compound  symmetry  system  functional  remark  result  experimental value
tetragonal Ba4As2O  I4mm, no. 107  -  HSE06  -  calculated least direct gap 1.23 eV  -
RbBaCu2Te4  P4mm  -  r²SCAN  -  net moment 0.00 μB/atom  -
orthorhombic LiCa2CoN2  Pmmm, no. 47  -  r²SCAN  -  volume 15.3 Å³/atom  -
orthorhombic MnFeO4  Cmmm, no. 65  -  r²SCAN  -  energy of formation -1.69 eV/atom  -
orthorhombic EuMg2NbN4  Fmm2, no. 42  -  the Hubbard-I limit (on PBEsol, with multiplets scaled to measurement)  -  charge-transfer energy from the filled bands to the 4f shell 1.9 eV; valence of the lanthanide in the Hubbard-I limit 3  -
rhombohedral double perovskite Ba2BiSbO6  -  -  HSE06  -  energy of formation -2.04 eV/atom  -
rhombohedral PbOs2O6  R-3m, no. 166  -  r²SCAN  -  calculated least direct gap 0.36 eV  -
orthorhombic Rb2NaGaP2  Ibam, no. 72  -  r2SCAN+rVV10  -  volume 26.6 Å³/atom  -
orthorhombic Li3CrH3O  Immm, no. 71  -  r²SCAN  -  energy of formation -0.86 eV/atom  -
CsBSe3  Cc  -  r2SCAN+rVV10  -  energy of formation -0.70 eV/atom  -
KCuZnF6  F-43m  -  HSE06  -  magnetisation 0.00 T  -
orthorhombic Pd2Pb  Pnma, no. 62  -  r²SCAN  -  energy of formation -0.27 eV/atom  -
rhombohedral K4BeP2  R-3m, no. 166  gap: HSE06, wavelength: 589, thickness: 500  r2SCAN with independent particles and HSE06's gap, where absorption reaches 1 per μm  0.76 eV above the gap  photon energy at which absorption reaches 1 per μm 2.62 eV  -
Ti2C  P-3m1  -  r²SCAN  -  volume 13.3 Å³/atom  -
rutile-type CrO2  -  -  PBE  -  shear modulus 118 GPa; Young's modulus 302 GPa  -
LiHoF4  P2/m  -  r2SCAN+rVV10  4f moments left out  net moment 0.00 μB/atom  LiHoF4 (scheelite, I41/a): saturation moment per atom 1.16 μB (4.2 K)
monoclinic Mn3Be2N  C2/m, no. 12  -  r2SCAN+rVV10  -  calculated band gap 0.00 eV  -
orthorhombic In3SbAs2  Imm2, no. 44  -  r²SCAN  -  density 5.57 g/cm³; energy above competing phases 14 meV/atom; cohesive energy 2.91 eV/atom  -
orthorhombic Cm3Pd2Ga5Al4  Amm2, no. 38  -  r²SCAN  -  largest atomic moment 7.02 μB; magnetisation 0.34 T; size of the spin polarisation at Fermi level 18 %; lead of parallel spins over the best other order -23 meV per magnetic atom  -
tetragonal Cs2Ca(O2)2  I4_1/amd, no. 141  -  r²SCAN  -  volume 19.2 Å³/atom  -
rhombohedral ScNb7O12  R3, no. 146  -  r²SCAN  -  calculated band gap 0.94 eV  -
tetragonal ScMgAg  P4/nmm, no. 129  without spin polarization  r²SCAN  -  bulk modulus 61 GPa  -
tetragonal ZrTi2Sn  P4_2/mmc, no. 131  -  r²SCAN  -  net moment 0.00 μB/atom  -
Cs5At4Cl  Amm2  no spin  r2SCAN+rVV10  -  energy of formation -1.73 eV/atom  -
cubic Sr2MnUO6  Fm-3m, no. 225  -  r2SCAN+U  -  energy of formation -3.04 eV/atom  -
hexagonal V2W2GeC3  P-6m2, no. 187  without spin polarization  r²SCAN  -  energy of formation -0.24 eV/atom  -
tetragonal La2Ir3Si3  I-4m2, no. 119  -  PBE  -  volume 19.3 Å³/atom  -
rhombohedral GaS  R3m, no. 160  -  r²SCAN  -  calculated band gap 2.15 eV  GaS (3-layer polytype, R3m): band gap 2.53 eV (nanostructure, optical)
Li2HfI6  P312  -  r2SCAN+rVV10  -  volume 33.5 Å³/atom  -
Lu2Si3O9  P-62m  -  r2SCAN+D3  -  density 5.36 g/cm³; energy above competing phases 149 meV/atom  -
monoclinic La3I5  C2/m, no. 12  -  r2SCAN+rVV10  -  net moment 0.06 μB/atom  -
tetragonal Ho3O3Br2Cl  P4/nmm, no. 129  -  PBE  -  energy of formation -2.99 eV/atom  -